Calculated properties

Formula & Symmetry & Theory & Incompressibility [GPa] & measured \\
\hline
tetragonal Ag7Au8As & I4/mmm, #139 & r²SCAN & 125 & - \\
trigonal Sc7Al & P-3m1, #164 & r²SCAN & 62 & - \\
orthorhombic AgGaTe2 & Pna21, #33 & r2SCAN+rVV10 & 49 & AgGaTe2 (I-42d): bulk modulus = 41.21 GPa (powder) \\
Ca2MgScAlSiS8 & P21/m & r²SCAN & 54 & - \\
cubic Rh2Pd6ZnIn7 & Fd-3m, #227 & r2SCAN+rVV10 & 153 & - \\
cubic Cd2Hf3S8 & P4332, #212 & r2SCAN+rVV10 & 52 & - \\
monoclinic K2CaZrTe4 & P2/m, #10 & r2SCAN+rVV10 & 31 & - \\
tetragonal SrRu2Si2 & I4/mmm, #139 & r²SCAN & 79 & - \\
cubic Th3Ni3As4 & I-43d, #220 & r2SCAN+rVV10 & 132 & - \\
orthorhombic Nb3MoInB4 & Immm, #71 & r2SCAN+rVV10 & 202 & - \\
triclinic RbSn30MoSe32 & P1, #1 & r2SCAN+rVV10 & 28 & - \\
trigonal KAuIn2SeS3 & P3m1, #156 & r2SCAN+rVV10 & 56 & - \\